compound  symmetry  theory  result  experimental value
Co2Te  Cmcm  rev-vdW-DF2  lattice constant a 3.588 Å; lattice constant b 16.01 Å; lattice constant c 3.620 Å; density 7.842 g/cm³; mean distance to the nearest neighbour 2.429 Å  -
LaIn2BiSe4  P2/m  r2SCAN  lattice constant a 7.486 Å; lattice constant b 4.328 Å; lattice constant c 7.961 Å; density 6.063 g/cm³; mean distance to the nearest neighbour 3.061 Å; β of the conventional cell 108.4 °  -
HfZr2Pt2NiAl3  Amm2  r2SCAN  lattice constant a 3.547 Å; lattice constant b 12.20 Å; lattice constant c 7.075 Å; density 9.663 g/cm³; mean distance to the nearest neighbour 2.632 Å  -
C10H10F6IN2P  C2/m  r²SCAN+D3(BJ)  lattice constant a 13.63 Å; lattice constant b 6.578 Å; lattice constant c 8.161 Å; density 2.026 g/cm³; mean distance to the nearest neighbour 1.263 Å; β of the conventional cell 105.6 °  a = 13.683, b = 6.749, c = 8.405 Å (single crystal, 170 K, single-crystal X-ray diffraction, on the paper's own axes)